DFT results

Formula; Space group; Theory; Result; observed
orthorhombic BaY2Se4; Cmcm, no. 63; hybrid DFT (HSE06); "computed minimum direct band gap 2.07 eV; computed SOC-corrected band gap 1.62 eV; computed smallest same-k valence-to-conduction gap with SOC 2.03 eV"; -
monoclinic Mn2Si2O7; C2/m, no. 12; hybrid DFT (HSE06); computed minimum direct band gap 3.51 eV; -
tetragonal CoTa2O6 (cobalt(II) tantalate); P42/mnm, no. 136; GW (G0W0 from r²SCAN); "computed minimum direct band gap 3.10 eV; computed SOC-corrected band gap 3.06 eV; Z(VBM) 0.67; spectral weight of the quasiparticle peak at the CBM 0.79"; optical gap 3.22 eV (taking the gap as direct, at an unstated temperature, by diffuse reflectance, on a powder)
rhombohedral ordered K0.25Li0.75BO2; R-3, no. 148; hybrid DFT (HSE06); "computed minimum direct band gap 7.26 eV; computed SOC-corrected band gap 7.11 eV"; -
cubic La2Ti3O9; I23, no. 197; DFT (r2SCAN); computed minimum direct band gap 2.39 eV; -
TlGa(SeO4)2; C2/m; DFT (r2SCAN); "computed minimum direct band gap 3.92 eV; computed SOC-corrected band gap 3.67 eV"; -
Ag2TeS3; Cmc21; hybrid DFT (HSE06); "computed minimum direct band gap 2.54 eV; computed SOC-corrected band gap 2.21 eV; computed smallest same-k valence-to-conduction gap with SOC 2.45 eV"; -
monoclinic NpGeBr6; C2/m, no. 12; hybrid DFT (HSE06); computed minimum direct band gap 2.06 eV; -
trigonal Hg3SiO2F6; P-3m1, no. 164; hybrid DFT (HSE06); "computed minimum direct band gap 3.89 eV; computed SOC-corrected band gap 3.70 eV; computed smallest same-k valence-to-conduction gap with SOC 3.72 eV"; -
monoclinic K2PtF8; C2/m, no. 12; DFT (r2SCAN); "computed minimum direct band gap 0.26 eV; computed SOC-corrected band gap 0.31 eV"; -
monoclinic Li4BiGaO6; C2, no. 5; hybrid DFT (HSE06); "computed minimum direct band gap 3.90 eV; computed SOC-corrected band gap 3.78 eV; computed smallest same-k valence-to-conduction gap with SOC 3.92 eV"; -
rhombohedral Rb3K3MgCl8; R-3m, no. 166; r²SCAN+rVV10; computed minimum direct band gap 5.35 eV; -
orthorhombic CaAg2SiS4; I222, no. 23; DFT (r2SCAN); computed minimum direct band gap 1.41 eV; -
monoclinic Pb2HgS2I2; C2/m, no. 12; hybrid DFT (HSE06); "computed minimum direct band gap 2.95 eV; computed SOC-corrected band gap 2.42 eV; computed smallest same-k valence-to-conduction gap with SOC 2.51 eV"; -
monoclinic Ca2NiWO6; C2/m, no. 12; hybrid DFT (HSE06); "computed minimum direct band gap 4.27 eV; computed SOC-corrected band gap 4.17 eV"; -
Mn2TiSe4; Cm; hybrid DFT (HSE06); computed minimum direct band gap 0.53 eV; -